Computed values

Crystal & Symmetry & System & Method & Remark & Result & observed \\
\hline
alpha-TeO2(001) surface & - & 9.3 Å thin film & PBEsol & - & ionization potential 5.28 eV & - \\
BaSnS2(010) surface & P21/c & 6.0 Å thin film & r2SCAN & - & electron affinity 1.62 eV & - \\
chlorargyrite (AgCl) & - & - & r2SCAN & - & theoretical widest gap near the Fermi level 1.422 eV; theoretical gap between filled and empty levels 1.422 eV & band gap 3.0 eV \\
GeBi2Sb2Te7 & P-3m1 & - & HSE06@PBE & - & theoretical widest gap near the Fermi level 0.449 eV; theoretical gap between filled and empty levels 0.449 eV & - \\
GeSi4C(11-20) surface & P3m1 & 5.5 Å thin film & r2SCAN & - & work function 4.99 eV & - \\
Cu2Sb-type MnAlGe(100) surface & P4/nmm & 9.6 Å thin film & r2SCAN & - & work function 4.64 eV & - \\
NbWTe4 & P-6m2 & neutral tellurium antisite on the niobium site (TeNb), vs. pure elements, 24 atoms/cell & rev-vdW-DF2 & - & formation energy 2.89 eV & - \\
ZrTi3Te4P2 & - & nanosheet & PBE & doubtful: it includes the strain energy of another functional's geometry & energy of mixing from Ti2Te2P and Zr2Te2P as such sheets 12.84 meV/atom & - \\